Calculated properties

DFT-r2SCAN run on AlPS3Se in P1, +0.8% biaxial strain in the (001) plane finished: frequency of the lowest Γ-point optical mode (negative values denote imaginary frequencies) = 82.26 cm-1, average electronic part of the relative permittivity = 4.958, n∞ (orientational average) = 2.227
rVV10 run on SnGeBi2S5 in #160 finished: E_form = -0.5 eV atom⁻¹
DFT-r2SCAN run on In5AlP3As3 in #156 finished: E_form = -0.4 eV atom⁻¹
DFT (LDA) run on Zr3Se2SH3Cl3 in Cm (remark: doubtful: it includes the strain energy of another functional's geometry) finished: E_form = -1.5 eV atom⁻¹
SevenNet-0 (machine-learned potential) run on IrRhIn2 in #123 (remark: without LO-TO splitting) finished: ω_max(Γ) = 194 cm-1
DFT-PBEsol run on NaBC in #194 finished: calculated band gap = 0.8 eV
DFT-PBEsol run on Ru3PtNi2 in #156 finished: E_form = 0.1 eV atom⁻¹
PET-OMat-S (machine-learned potential) run on BaPt4Ga in #216 finished: atomic volume = 20 A^3/atom
PET-MAD-S 1.6 (machine-learned potential) run on AuCuF6 in #148, shear strain of +1.5% between the [0001] and [11-20] directions (remark: without LO-TO splitting) finished: ω_max(Γ) = 548 cm-1
optPBE-vdW run on ordered Cs1.5Rb0.5Se in #115 (remark: without LO-TO splitting) finished: ω_max(Γ) = 103 cm-1
MACE-MPA-0+D3(BJ) (machine-learned potential) run on MgZn5SSe5 in #6 finished: Voigt–Reuss–Hill shear modulus = 24.74 GPa, Hill Young's modulus EH = 65.70 GPa, Poisson's ratio (Voigt–Reuss–Hill average) = 0.328, longitudinal sound speed in the polycrystalline material = 4.520 km/s, S-wave velocity of the polycrystalline material = 2.287 km/s, Debye temperature derived from elastic moduli = 269.3 K
DFT-PBEsol run on BaAu2GaGe in #119 finished: bulk resistivity at room temperature = 25 μΩ-cm
AM05 run on Co2AlSi2 in #164 finished: E_form = -0.6 eV atom⁻¹
mBJ run on LiInO2 in R3m (remark: doubtful) finished: harmonic average of the effective mass of holes over crystal directions = 2.173 m_e
DFT-PBEsol run on CaAgAs in #186 finished: atomic volume = 21 A^3/atom; vs measured: CaAgAs (P-62m): volume 21.32 Å³/atom (diffraction)
MS0 run on TiNbGe in #46 (remark: doubtful: it includes the strain energy of another functional's geometry) finished: E_form = -0.6 eV atom⁻¹